Calculated properties

TlPd2Te3 in R-3m | r²SCAN+rVV10 | atomic volume: 27.5 Å^3/atom
GdIBrCl in P-1 | r²SCAN+D4 | atomic volume: 38.0 Å^3/atom
alpha-Ta2C | PBE | atomic volume: 14.0 Å^3/atom [measured: volume 13.77 Å³/atom (293 K, diffraction)]
Sr2MnFeO6 in P63/mmc, hexagonal | r²SCAN+U | atomic volume: 11.6 Å^3/atom
LaPtIn in P-62m, hexagonal | r2SCAN | atomic volume: 24.0 Å^3/atom
Li2SnF6 in P42/mnm | r2SCAN | atomic volume: 11.2 Å^3/atom
BaPtZn in P4/nmm, tetragonal | r²SCAN+rVV10 | atomic volume: 24.6 Å^3/atom
CaY2CF4 in R-3m, rhombohedral | HSE06 | atomic volume: 14.3 Å^3/atom
RaAl2Ge2 in I4/mmm, tetragonal | r2SCAN | atomic volume: 24.8 Å^3/atom
NiRhAs in P4/nmm | r2SCAN | atomic volume: 13.1 Å^3/atom [measured: volume 13.05 Å³/atom (diffraction)]
half-Heusler ZrNiSn in F-43m | r²SCAN+rVV10 | atomic volume: 18.9 Å^3/atom [measured: volume 19.04 Å³/atom (diffraction)]
orthorhombic ZrMo2O8 | r2SCAN | atomic volume: 18.1 Å^3/atom [measured: volume 17.87 Å³/atom (diffraction)]
NaCa5TaO8 in Immm | r2SCAN | atomic volume: 14.2 Å^3/atom
Nb2CSe2 in R-3m, rhombohedral | r²SCAN+rVV10 | atomic volume: 17.5 Å^3/atom
CsPaO3 in C2/m, monoclinic | r²SCAN+rVV10 | atomic volume: 21.6 Å^3/atom
Zr9Pb2C8 in R-3m | r2SCAN | atomic volume: 15.1 Å^3/atom